DFT results

formula & space group & lab value & method & remark & result \\
\hline
orthorhombic Mg$_{5}$Pd$_{6}$Si & Cmmm & - & DFT-r2SCAN & - & ρ 7.13 g/cm3; energy relative to competing phases 10 meV atom⁻¹; atomisation energy per atom 3.85 eV/atom; DOS at the Fermi level 0.37 per eV per atom \\
orthorhombic-I ZrO2 & Pbca & ZrO2 (monoclinic, P21/c): smallest direct gap 5.3 eV (electron energy loss spectroscopy) & DFT-HSE06 & - & calculated direct band gap 5.17 eV \\
tetragonal Nd$_{2}$NiO$_{4}$ & P4$_{2}$/ncm & ordered moment 3.2 μB (low-temperature tetragonal (LTT) Ruddlesden-Popper, powder, for Nd, 1.5 K, earlier experiment) & r²SCAN+U & 4f moments left out & max. atomic moment 1.61 Bohr magnetons; volume magnetization μ$_{0M}$ 0.00 T; energy change from FM to the most stable non-FM ordering -119 meV per magnetic atom \\
OsSbTe & P21/c & - & r²SCAN+rVV10 & - & formation energy per atom -0.14 eV/atom \\
MgGaSbTe & R3m & - & r²SCAN+rVV10 & - & modulus of elasticity in shear 21 GPa; tensile modulus 55 GPa \\
orthorhombic tellurium dioxide & P2$_{1}$2$_{1}$2$_{1}$ & TeO2 (paratellurite, P41212): bulk modulus 45 GPa (298 K, adiabatic) & r²SCAN+rVV10 & - & bulk modulus 35 GPa \\
NaGaGe & P4/nmm & - & r²SCAN+rVV10 & - & formation energy per atom -0.18 eV/atom \\
tetragonal gallium(III) telluride & I$\bar{4}$ & Ga2Te3 (F-43m): cohesive energy 3.04 eV per atom (heats of formation); Ga2Te3 (cubic, F-43m): density 5.57 g/cm³ (298 K) & r²SCAN+rVV10 & - & ρ 5.59 g/cm3; energy relative to competing phases 49 meV atom⁻¹; atomisation energy per atom 3.05 eV/atom \\